First-principles data

When low quartz (silicon dioxide) is calculated with HSE06@PBE, the theoretical smallest direct gap is 7.838 eV. In experiments on SiO2 (P42/mnm), the optical gap is 8.75 eV (single crystal, 290 K, optical absorption threshold). When strontium plumbate (SrPbO<sub>3</sub>) (No. 221) is calculated with GGA-PBE, the lowest optical phonon at the zone centre (negative if imaginary) is -111.2 cm⁻¹. We ran GGA-PBE on the gallium aluminum selenide GaAlSe<sub>3</sub> (No. 8) (remark: doubtful) and found that its hole mass (harmonic mean over directions) is 0.899 m_e. We ran PET-OMAD-S (machine-learned potential) on the lead tin niobium oxide Pb<sub>2</sub>SnNb<sub>3</sub>O<sub>9</sub> (No. 164) (ε_[11-20] = -1%, uniaxial) and found that its volume is 13 Å³/atom. When ordered Ga<sub>0.5</sub>Al<sub>0.5</sub>P<sub>0.5</sub>Sb<sub>0.5</sub> (No. 25) is calculated with rev-vdW-DF2, the shear modulus (Hill average) is 36.43 GPa, the Young's modulus (Hill average) is 91.38 GPa, the Poisson's ratio (Hill average) is 0.254, the Vickers hardness (empirical estimate) is 5.500 GPa and the longitudinal speed of sound in a polycrystal is 5.149 km/s. When Al3AsSb2 (I-4m2) is calculated with PBEsol+D3(BJ), the hole mass (harmonic mean over directions) is 0.194 m_e. We ran PBEsol0 on C<sub>2</sub>PbSi (No. 186) and found that its theoretical smallest direct gap is 3.100 eV. When ordered MgS<sub>0.25</sub>Se<sub>0.75</sub> (No. 6) (ε_[001] = -1.2%, uniaxial) is calculated with GGA-PBEsol, the volume is 25 Å³/atom.